CdSe in Fm-3m, -1.2% biaxial strain in the (110) plane by PET-MAD-S 1.6 (machine-learned potential) → lowest zone-center optical phonon frequency (negative if imaginary) 97.64 cm-1
WIr3 in Pm-3m by DFT-PBEsol → mean atomic volume 14.4 Å³/atom; vs observed: WIr3 (P63/mmc): volume = 14.35 Å³/atom (diffraction)
V6Pd2CuAu in Amm2, uniaxial [001] strain of -2% by DFT-r2SCAN → mean atomic volume 13.8 Å³/atom
LaLuS2 in P4/mmm by DFT-PBEsol → bulk resistivity × MFP, directional mean 10.08 10⁻¹⁶ Ω m², ab-plane ρ × λ 10.23 10⁻¹⁶ Ω m², ρ × λ parallel to the c axis 9.799 10⁻¹⁶ Ω m², Poisson's ratio from the Hill-averaged bulk and shear moduli 0.321
Lu3BiO3 in C2/m by r2SCAN+D3(BJ)-ATM → calculated E_gap 0.29 eV
InScCu2O2Te2 in P4mm by DFT-HSE06 → mean atomic volume 17.8 Å³/atom
BaAgSn in Imm2 by DFT-r2SCAN → DOS within ~0.2 eV of EF 0.278 states/eV per atom, direction-averaged Drude plasma frequency 1.818 eV, bulk resistivity × MFP, directional mean 69.48 10⁻¹⁶ Ω m²
Cs2ScLuS4 in P-3m1 by PET-MAD-S 1.6+D3(BJ) (machine-learned potential) → lowest zone-center optical phonon frequency (negative if imaginary) 41.35 cm-1